Q: What does DFT-PBEsol give for hexagonal GaTi2Ge (space group P6_3/mmc)?
A: The volume per atom is 17 Å³/atom.

Q: What does DFT (r2SCAN) give for HfZrTi2Ge2 (space group P21/m) (2 + 2 superlattice)?
A: The volume per atom is 18 Å³/atom.

Q: What does DFT (r2SCAN) give for cubic TaBaO3 (space group Pm-3m)?
A: The volume per atom is 14 Å³/atom.

Q: What does hybrid DFT (HSE06) give for rhombohedral perovskite AlBiO3?
A: The volume per atom is 11 Å³/atom.

Q: What does DFT (r2SCAN) give for rhombohedral GaAlN2 (space group R3m) (2 + 2 superlattice)?
A: The volume per atom is 11 Å³/atom.

Q: What does DFT (r2SCAN) give for orthorhombic RuNiNb2 (space group Pmma) (4 + 4 superlattice)?
A: The volume per atom is 15 Å³/atom.

Task: estimate the DFT-PBEsol result for β-W-type InNb3.
Answer: volume per atom 18 Å³/atom
Experimentally, it has a volume of 18.64 Å³/atom (diffraction).

Task: estimate the PET-OMat-S (machine-learned potential) result for tetragonal LuSe2 (space group P4/nmm).
Answer: volume per atom 22 Å³/atom

Q: What does DFT-PBEsol give for monoclinic PtSnZr2 (space group C2/m) (4 + 4 superlattice)?
A: The volume per atom is 21 Å³/atom.

Q: What does DFT-PBEsol give for tetragonal Al4WCrTi4 (space group P4/m)?
A: The volume per atom is 16 Å³/atom.

Q: What does PET-OMat-S (machine-learned potential) give for rhombohedral ZnSbP (space group R3m)?
A: The volume per atom is 21 Å³/atom.

Task: estimate the revTPSS result for trigonal GaAlPt2Mg2 (space group P-3m1) (2 + 2 superlattice).
Answer: volume per atom 16 Å³/atom

Task: estimate the PET-OMat-S (machine-learned potential) result for triclinic PdNiCo2Si4 (space group P1) (2 + 2 superlattice).
Answer: volume per atom 12 Å³/atom

Task: estimate the DFT-PBEsol result for Mo4AlRuN2 (space group P-6m2) (2 + 2 superlattice).
Answer: volume per atom 12 Å³/atom

Task: estimate the DFT (r2SCAN) result for hexagonal dinickel boride (space group P6_3/mmc).
Answer: volume per atom 9 Å³/atom
In the lab, Ni2B (I4/mcm) shows a volume of 8.82 Å³/atom (diffraction).

Q: What does DFT-PBEsol give for PdPtB (space group Pmn21) (1 + 1 superlattice)?
A: The volume per atom is 13 Å³/atom.